{"compound": "BaIn2", "space_group": "No. 129", "method": "RPBE", "remark": "without LO-TO splitting", "maximum zone-center phonon frequency (no LO-TO splitting) [cm⁻¹]": 116}
{"compound": "ordered InP0.5As0.5", "space_group": "No. 115", "system": "uniaxially strained by +2.25% along [001], zero transverse strain", "method": "GFN1-xTB (tight binding)", "remark": "without LO-TO splitting", "maximum zone-center phonon frequency (no LO-TO splitting) [cm⁻¹]": 313}
{"compound": "GeC", "space_group": "P3m1", "system": "-3% biaxial strain in the (0001) plane", "method": "GFN1-xTB (tight binding)", "remark": "without LO-TO splitting", "maximum zone-center phonon frequency (no LO-TO splitting) [cm⁻¹]": 702}
{"compound": "lithium zinc thiophosphate", "space_group": "No. 82", "system": "at a pressure of 2 GPa", "method": "DFT (r2SCAN)", "remark": "without LO-TO splitting", "maximum zone-center phonon frequency (no LO-TO splitting) [cm⁻¹]": 561}
{"compound": "S", "space_group": "P3121", "system": "+0.8% biaxial strain in the (11-20) plane", "experiment": "unstrained S (orthorhombic S8, Fddd): highest zone-centre phonon 470 cm⁻¹ (powder, Raman)", "method": "PBE+D3(BJ)", "remark": "without LO-TO splitting", "maximum zone-center phonon frequency (no LO-TO splitting) [cm⁻¹]": 463}
{"compound": "GaAs", "system": "sheet", "method": "PET-OMat-S (machine-learned potential)", "remark": "without LO-TO splitting", "maximum zone-center phonon frequency (no LO-TO splitting) [cm⁻¹]": 306}
{"compound": "Th2Au", "space_group": "No. 140", "method": "MACE-MPA-0 (machine-learned potential)", "remark": "without LO-TO splitting", "maximum zone-center phonon frequency (no LO-TO splitting) [cm⁻¹]": 114}
{"compound": "CuCoAl2", "space_group": "Fm-3m", "method": "DFT (LDA)", "remark": "without LO-TO splitting", "maximum zone-center phonon frequency (no LO-TO splitting) [cm⁻¹]": 352}
{"compound": "Sn2C3Si3", "space_group": "No. 8", "method": "PET-OMat-S (machine-learned potential)", "remark": "without LO-TO splitting", "maximum zone-center phonon frequency (no LO-TO splitting) [cm⁻¹]": 914}
{"compound": "Pt3Ir5Si8", "space_group": "Cm", "method": "PET-OMat-S (machine-learned potential)", "remark": "without LO-TO splitting", "maximum zone-center phonon frequency (no LO-TO splitting) [cm⁻¹]": 444}
{"compound": "TiVO4", "space_group": "No. 119", "method": "SevenNet-l3i5 (machine-learned potential)", "remark": "without LO-TO splitting", "maximum zone-center phonon frequency (no LO-TO splitting) [cm⁻¹]": 489}
{"compound": "Li2NbBiO6", "space_group": "R-3", "method": "PET-MAD-S 1.6 (machine-learned potential)", "remark": "without LO-TO splitting", "maximum zone-center phonon frequency (no LO-TO splitting) [cm⁻¹]": 786}
{"compound": "wurtzite Si0.5Ge0.5", "space_group": "No. 186", "experiment": "Si0.5Ge0.5 (diamond-type random alloy, Fd-3m): highest zone-centre phonon 490 cm⁻¹ (film, 300 K, Raman scattering)", "method": "DFT (r2SCAN)", "remark": "without LO-TO splitting", "maximum zone-center phonon frequency (no LO-TO splitting) [cm⁻¹]": 413}
{"compound": "ordered Mo3Ga0.5Al0.5", "space_group": "No. 200", "method": "PET-OMat-S (machine-learned potential)", "remark": "without LO-TO splitting", "maximum zone-center phonon frequency (no LO-TO splitting) [cm⁻¹]": 338}
{"compound": "γ′-trinickel aluminide", "method": "DFT (r2SCAN)", "remark": "without LO-TO splitting", "maximum zone-center phonon frequency (no LO-TO splitting) [cm⁻¹]": 347}
{"compound": "BiSbSeTe2", "space_group": "No. 160", "system": "+1.5% equibiaxial strain in (0001)", "method": "PET-OMAD-S+D3(BJ) (machine-learned potential)", "remark": "without LO-TO splitting", "maximum zone-center phonon frequency (no LO-TO splitting) [cm⁻¹]": 165}